Formula, Space group, System, Method, Result, observed
monoclinic TaLi₅O₅, C2/m, (001) facet, r2SCAN, surface energy 0.77 J/m², -
Cu2Pd3O5, P42/m, -, r2SCAN+U, density 7.41 g/cm³; energy above competing phases 14 meV/atom, -
hexagonal indium(III) nitride, -, (101̄0) facet, r2SCAN, surface energy 1.45 J/m², -
orthorhombic CoYC₂, Amm2, -, r2SCAN, volume 11.9 Å³ per atom, -
NaCu2VS4, P-42m, -, r2SCAN, calculated band gap 1.10 eV, -
Ba2IrH5, P4/nmm, -, r2SCAN, magnetic moment 0.00 μB per atom, -
monoclinic Ba₄Si₄O₁₁, P2₁, -, r2SCAN, magnetic moment 0.00 μB per atom, -
rhombohedral MgHfB₂O₆, R3̄, temperature: 300, r2SCAN, lattice thermal conductivity in its best direction at 300 K by the Boltzmann equation in r2SCAN 9.93 W/(m K); mean lattice thermal conductivity with one isotope of each element at 300 K by the Boltzmann equation in r2SCAN 9.40 W/(m K); share of the heat-carrying phonons' scattering that is by four-phonon collisions at 300 K by the Boltzmann equation in r2SCAN 4.0 %; free path beyond which half of the heat is carried at 300 K by the Boltzmann equation in r2SCAN 40.0 nm; lattice thermal conductivity along a at 300 K by the Boltzmann equation in r2SCAN 9.93 W/(m K); lattice thermal conductivity along b at 300 K by the Boltzmann equation in r2SCAN 9.93 W/(m K), -
2H-molybdenum disulphide, -, -, r2SCAN+D4, volume 18.3 Å³ per atom, volume = 17.86 Å³/atom (diffraction)
orthorhombic AlMg₂AgS₄, Pmn2₁, -, r2SCAN, volume 22.0 Å³ per atom, -
monoclinic TiZnCs₂O₄, P2₁, -, r2SCAN, calculated least direct gap 4.76 eV, -
monoclinic NbHfSr₂O₆, P2₁/c, -, r2SCAN+rVV10, bulk modulus 173 GPa, -